Calculated properties

Crystal, Symmetry, System, Functional, Remark, Magnetization M [μB/atom], observed
PtIrNi6, "P4/mmm, tetragonal", lattice parameters set to Rh6IrPt values, r2SCAN, -, 0.84, -
NiZnO2, "R3m, rhombohedral", ferromagnetic alignment, HSE06, -, 0.50, -
CrV2MoO6, R3, -1.6% biaxial strain in the (0001) plane, MS0, doubtful, 0.01, -
CoTi2, "I4/mmm, tetragonal", +1.2% strain applied along the [110] axis, LDA, -, 0.00, -
RhRb3O4, "I4/mmm, tetragonal", -, HSE06, -, 0.25, -
UNaK2F6, "Fm-3m, cubic", -, SOGGA, -, 0.28, -
Fe5Ga2Pb, I4/mmm, -, r2SCAN, -, 1.50, -
Cu2AgScF8, "I-4, tetragonal", "(001) biaxial strain, ε_∥ = +3.6%, ε_⊥ = 0", r2SCAN+D3(BJ)-ATM, -, 0.17, -
NiAgF4, "P21/c, monoclinic", up-up-down-down magnetic structure, BEEF-vdW, -, 0.00, -
CoTa2O6, P42/mnm, -, r2SCAN, -, 0.33, -
MoRb4S4, "P-43m, cubic", -, HSEsol, -, 0.22, -
CoFeSe, "P-3m1, trigonal", -, rev-vdW-DF2, -, 1.10, -
CoMnB2, "Pmc21, orthorhombic", -, r2SCAN, -, 0.55, "Co0.5Mn0.5B (alloy, Pnma): saturation moment per atom 0.4245 μB (VSM)"
CuB2SiO6, R-3, -, PBEsol, -, 0.10, -
CuLaF6, "R-3m, rhombohedral", lattice parameters set to AcCuF6 values, HSE06, -, 0.25, -
EuFCl, "P4/nmm, tetragonal", "under uniaxial strain of +2% in the [001] direction, other dimensions fixed", PBEsol+SOC, -, 2.32, -